Computed values

* B2 TiCo [No. 221]: DFT-r2SCAN formation energy -0.41 eV per atom [experiment: formation enthalpy = -82.6 kJ/mol, or -0.428 eV/atom (298 K, direct synthesis calorimetry)]
* Sc5Co2 [No. 15]: linear response in r²SCAN λ 0.76
* inverse spinel Mg2SnO4 [No. 74]: DFT-HSE06 calculated Eg 4.52 eV
* CaMo6Se8 [R-3]: r²SCAN+rVV10 net transport spin polarization along the majority-spin direction 0.00 %, vF (rms) 1.37 10⁵ m/s, lowest intraband plasma frequency over all polarization directions 1.09 eV, ρλ product 65.5 10⁻¹⁶ Ω m², ρλ figure of merit along the optimum axis 60.6 10⁻¹⁶ Ω m², product of bulk resistivity and mean free path along the least favourable axis 68.2 10⁻¹⁶ Ω m²
* PbBiO2I [No. 107]: r²SCAN+rVV10 mass per unit volume 8.61 g/cm³, energy relative to competing phases 15 meV per atom, cohesive energy 3.78 eV per atom
* MgRh2 [No. 194]: r²SCAN+rVV10 a-axis plasma energy ħω_p 5.41 eV, b-axis plasma frequency 5.41 eV, unscreened plasma frequency along c 3.39 eV, ħω_p (largest principal component) 5.41 eV
* HgCdTe2 [R3m], (11-20) surface: r²SCAN+rVV10 surface energy σ 0.31 J/m2
* Rb2BaCr2O8 [No. 166]: r²SCAN+U with independent particles and r²SCAN+U's gap, at 589 nm Δn at 589 nm (for hν < direct Eg) 0.022, real part of the refractive index at 589 nm (provided the direct gap exceeds the photon energy) 2.14
* CaAlSiH [P3m1]: r²SCAN+rVV10 formation energy -0.48 eV per atom
* Ag2InGaTe4 [No. 82], temperature: 300, mass of: Ag, mass: 35.0: Boltzmann equation in r²SCAN, with Ag's mass set to 35 r2SCAN Boltzmann-transport lattice thermal conductivity κ_lat at 300 K, averaged over x, y and z, with the mass of one element artificially changed 2.90 W/(m K), largest principal value of the r2SCAN BTE lattice thermal conductivity tensor at 300 K with the mass of one element artificially altered 2.98 W/(m K), κ_lat along the lowest-conductivity axis (T = 300 K, BTE, r²SCAN, mass of one atomic species changed) 2.74 W/(m K), ratio of κph along the most conductive direction to that along the least conductive at 300 K with one element assigned a different mass (Boltzmann transport, r²SCAN meta-GGA) 1.09, direction-averaged κL at 300 K without isotope scattering (r2SCAN phonon BTE, modified atomic mass for one element) 2.92 W/(m K), mean relative phonon linewidth at 300 K (BTE, r2SCAN, one element's mass changed) 2.42 %
* BaGdCuO2(BO3) [No. 100]: DFT-r2SCAN calculated smallest direct band-gap energy Eg,dir 1.37 eV, calculated band gap with SOC 0.55 eV
* LiAg2In4 [No. 123]: DFT-r2SCAN elastic shear modulus 19 GPa, modulus of elasticity 52 GPa
* Nd3Ga5SiO14 [No. 143]: DFT-r2SCAN formation energy -2.77 eV per atom
* MnZrO3 [No. 161]: r²SCAN+U largest local moment 4.17 Bohr magnetons, magnetisation μ0M 0.00 T, ferromagnetic stabilization energy relative to the lowest competing magnetic order -28 meV per magnetic atom
* NaPt2Se3 [No. 186]: r²SCAN+rVV10 magnetic moment 0.00 Bohr magnetons per atom
* Gd3MgO [No. 221]: Boltzmann equation in r²SCAN (remark: without scattering by electrons or spins; metallic, and in good metals electrons carry most of the heat; the lattice part leaves out scattering by electrons, so may be too high) κL,max/κL,min at 300 K (r2SCAN, BTE) 1.00, lowest directional κL at 300 K (r2SCAN) 7.35 W/(m K), orientation-averaged phonon thermal conductivity at 300 K from r²SCAN Boltzmann transport calculations 7.35 W/(m K)
* LaIr2As2 [No. 129]: DFT-r2SCAN principal EFG component Vzz at As -5.69 10²¹ V/m², arsenic quadrupole asymmetry parameter 0.00, As-75 NQR line position 21.4 MHz, nuclear quadrupole coupling constant (NQCC) of ⁷⁵As 42.8 MHz
* CuHg2BS4 [No. 121]: r²SCAN+D4 elastic shear modulus 21 GPa, modulus of elasticity 57 GPa
* Ga2GeTe [No. 122]: r²SCAN+rVV10 volume per atom 26.2 Å3/atom
* CoSn(BO3)2 [No. 148]: r²SCAN+U (remark: without scattering by spins) lattice thermal conductivity along the a axis at 300 K from the Boltzmann transport equation with r2SCAN+U 16.42 W/(m K), r2SCAN+U phonon thermal conductivity in the b direction at 300 K from the Boltzmann transport equation 16.42 W/(m K), r²SCAN+U Boltzmann transport lattice thermal conductivity κ_lat along [001] at 300 K 12.53 W/(m K), phonon thermal conductivity κph in the direction where it is highest, from the Boltzmann equation with r2SCAN+U at 300 K 16.42 W/(m K), r2SCAN+U BTE mean phonon thermal conductivity at 300 K neglecting phonon-isotope scattering 15.61 W/(m K)
* MnPd6Zn5 [No. 65]: DFT-r2SCAN volume per atom 14.1 Å3/atom
* Ru3Rh5 [No. 25]: DFT-r2SCAN volume per atom 13.7 Å3/atom
* BaMg2(AsO4)2 [R-3]: DFT-r2SCAN r2SCAN-calculated ε_inf 2.99
* Mn8Rh [No. 139]: DFT-r2SCAN mass per unit volume 6.86 g/cm³, energy relative to competing phases 23 meV per atom, cohesive energy 3.60 eV per atom, density of states at the Fermi energy 0.64 per eV per atom
* spinel ZnSc2Se4: Boltzmann equation in r²SCAN proportion of κL due to wave-like phonon tunnelling at 300 K (Boltzmann equation, r2SCAN) 3.75 %, κL,max/κL,min at 300 K (r2SCAN, BTE) 1.00, lowest directional κL at 300 K (r2SCAN) 6.62 W/(m K), ⟨Γ/ω⟩ (phonon BTE, r2SCAN, 300 K) 1.39 %, orientation-averaged phonon thermal conductivity at 300 K from r²SCAN Boltzmann transport calculations 6.62 W/(m K)
* In4Sb3P [No. 25]: DFT-HSE06 formation energy -0.23 eV per atom
* SbAs3Te6 [No. 8]: r²SCAN+rVV10 magnetic moment 0.00 Bohr magnetons per atom
* YCo9Si2 [No. 141]: DFT-r2SCAN bulk elastic modulus 164 GPa
* La2NiN [No. 63]: DFT-r2SCAN phonon-limited electrical resistivity at 300 K in the lowest-resistivity direction 29.81 μΩ cm
* VS [P63/mmc], temperature: 300, mass of: S, mass: 139.0: Boltzmann equation in r²SCAN, with S's mass set to 139 mean relative phonon linewidth at 300 K (BTE, r2SCAN, one element's mass changed) 0.57 %, off-diagonal share of the phonon thermal conductivity at 300 K from r2SCAN Boltzmann transport with one atomic species assigned a different mass 0.46 %, 4-phonon to total scattering rate ratio τ_4ph⁻¹/τ_tot⁻¹ for heat-carrying modes with one element's mass rescaled (phonon BTE, r2SCAN, 300 K) 9.1 %, phonon MFP at 50% κL accumulation at 300 K from the r2SCAN BTE with the atomic mass of one element modified 40.9 nm
* CaSc2Te3 [No. 164]: r²SCAN+rVV10 formation energy -1.49 eV per atom
* Na13Cd2 [P-1], (113) surface: r²SCAN+rVV10 surface energy σ 0.30 J/m2